formula; symmetry; case; measured; theory; remark; result
Sm2Au2In; Cmmm; -; -; SOGGA11; -; "density of states within about 0.2 eV of the Fermi energy 3.469 states/eV per atom; spin polarisation near the Fermi level 84.65 %; maximum site-projected spin moment 5.392 μB"
Ti3Co3Al2; R32; in the Mo3Co3Al2 lattice; -; DFT-LDA; -; density of states within about 0.2 eV of the Fermi energy 0.965 states/eV per atom
Sr2Pt4AgSb3; P-4m2; -; -; rVV10; doubtful; density of states within about 0.2 eV of the Fermi energy 0.396 states/eV per atom
Ca8Co; Fm-3m; -; -; DFT-LDA; doubtful; density of states within about 0.2 eV of the Fermi energy 0.806 states/eV per atom
IrSn; R-3m; -; -; OFR2; -; "density of states within about 0.2 eV of the Fermi energy 0.579 states/eV per atom; Fermi-surface average of v_F 5.463 10⁵ m/s; total energy with respect to the P63/mmc structure 350.8 meV/atom"
TiCu3; Pm-3m; in the TiPd3 lattice; -; HSE06 hybrid DFT; -; "density of states within about 0.2 eV of the Fermi energy 0.624 states/eV per atom; spin polarisation near the Fermi level 37.42 %; maximum site-projected spin moment 1.561 μB"
LiO; Fm-3m; -; -; r2SCAN meta-GGA; -; "density of states within about 0.2 eV of the Fermi energy 1.225 states/eV per atom; Fermi-surface average of v_F 2.543 10⁵ m/s; total energy with respect to the P63/mmc structure 590.6 meV/atom"
Y3Rh2Au; P4/mmm; -; -; HSE06 hybrid DFT; doubtful; density of states within about 0.2 eV of the Fermi energy 0.484 states/eV per atom
NbNi4Pd2Zn; P-4m2; -; -; MGGAC; -; density of states within about 0.2 eV of the Fermi energy 0.691 states/eV per atom
Y4CoCuS2; Amm2; -3% biaxial strain in the (001) plane; -; TM; -; density of states within about 0.2 eV of the Fermi energy 0.678 states/eV per atom
MgAu2Zn6; C2/m; -; -; r2SCAN meta-GGA; -; density of states within about 0.2 eV of the Fermi energy 0.260 states/eV per atom
Ni5Au3; Cmmm; -; -; MS-B86bl; -; "density of states within about 0.2 eV of the Fermi energy 1.264 states/eV per atom; spin polarisation near the Fermi level -74.14 %; maximum site-projected spin moment 0.693 μB"
Hf2MoIn; P4/mmm; -; -; DFT (PBEsol); -; "density of states within about 0.2 eV of the Fermi energy 0.559 states/eV per atom; Fermi-surface average of v_F 4.281 10⁵ m/s; modulus of rigidity (Hill average) 59.24 GPa; Young's modulus (Voigt–Reuss–Hill average) 155.1 GPa; elastic modulus C11 225.8 GPa; elastic modulus C12 102.9 GPa"
Mo4S3; R-3m; -; -; rev-vdW-DF2; -; density of states within about 0.2 eV of the Fermi energy 0.643 states/eV per atom
PdPtGe; P6_3mc; -1.2% biaxial strain parallel to (0001); -; TM; -; density of states within about 0.2 eV of the Fermi energy 0.320 states/eV per atom
RhCo5Ni4; P3m1; -2.25% biaxial strain parallel to (0001); -; MS-PBEl; -; "density of states within about 0.2 eV of the Fermi energy 0.760 states/eV per atom; spin polarisation near the Fermi level -54.11 %; maximum site-projected spin moment 1.919 μB"
1T-TiSe2; P-3m1; -; C11 120 GPa, C12 42 GPa (trigonal, single crystal, inelastic neutron scattering); DFT-LDA; -; "density of states within about 0.2 eV of the Fermi energy 0.340 states/eV per atom; Fermi-surface average of v_F 3.628 10⁵ m/s; modulus of rigidity (Hill average) 32.65 GPa; Young's modulus (Voigt–Reuss–Hill average) 80.53 GPa; elastic modulus C11 127.4 GPa; elastic modulus C12 28.49 GPa"
In2BiTe; R-3m; -; -; HSE06 hybrid DFT; -; "density of states within about 0.2 eV of the Fermi energy 0.301 states/eV per atom; Fermi-surface average of v_F 11.64 10⁵ m/s"
NbCo3Si2; P4/mmm; in the NbCo3Al2 lattice; -; WC; -; "density of states within about 0.2 eV of the Fermi energy 0.610 states/eV per atom; spin polarisation near the Fermi level 14.81 %; maximum site-projected spin moment 0.452 μB"
Ta2AuNiCu2In2; P-4m2; -; -; HSE06 hybrid DFT; -; "density of states within about 0.2 eV of the Fermi energy 0.350 states/eV per atom; modulus of rigidity (Hill average) 49.05 GPa; Young's modulus (Voigt–Reuss–Hill average) 133.8 GPa; elastic modulus C11 248.9 GPa; elastic modulus C12 93.38 GPa; elastic modulus C13 149.0 GPa"
VCo2Ge; Fm-3m; -; -; PBEsol+SOC; -; "density of states within about 0.2 eV of the Fermi energy 1.212 states/eV per atom; maximum site-projected spin moment 0.976 μB; magnitude of the largest atomic orbital magnetic moment 0.026 μB"
NbS2; P-6m2; at 4 GPa; -; HSE03; -; "density of states within about 0.2 eV of the Fermi energy 0.725 states/eV per atom; Fermi-surface average of v_F 3.501 10⁵ m/s"
NbWMoSe6; Cm; -; -; optB86b-vdW; -; density of states within about 0.2 eV of the Fermi energy 0.422 states/eV per atom
VPbO2; R-3m; -; -; DFT (PBEsol); -; "density of states within about 0.2 eV of the Fermi energy 0.992 states/eV per atom; Fermi-surface average of v_F 2.117 10⁵ m/s; spin polarisation near the Fermi level 90.34 %; maximum site-projected spin moment 1.477 μB"
LiHfPd2; Fm-3m; -; -; SCAN; -; "density of states within about 0.2 eV of the Fermi energy 0.544 states/eV per atom; Fermi-surface average of v_F 6.609 10⁵ m/s"
WPt5; P4/mmm; at 4 GPa; -; r2SCAN meta-GGA; -; density of states within about 0.2 eV of the Fermi energy 1.126 states/eV per atom
TiNbMo3Al3; Pmm2; -; -; r2SCAN meta-GGA; -; density of states within about 0.2 eV of the Fermi energy 0.622 states/eV per atom
PdAu3Ga6; P3m1; -; -; SCAN; -; density of states within about 0.2 eV of the Fermi energy 0.291 states/eV per atom
Sc2C; P-3m1; P = 16 GPa; -; optB88-vdW; -; "density of states within about 0.2 eV of the Fermi energy 0.838 states/eV per atom; Fermi-surface average of v_F 1.971 10⁵ m/s"
IrGe; Pnma; -; -; SCAN; -; density of states within about 0.2 eV of the Fermi energy 0.509 states/eV per atom
ZrSe2; P4/nmm; in the PuSe2 lattice; -; HSE06 hybrid DFT; -; density of states within about 0.2 eV of the Fermi energy 0.352 states/eV per atom
YCoIn5; P4/mmm; +1.6% uniaxial strain along [001]; -; DFT (PBEsol); -; "density of states within about 0.2 eV of the Fermi energy 0.351 states/eV per atom; elastic strain energy 1.836 meV/atom; uniaxial stress (tension positive) 1.701 GPa"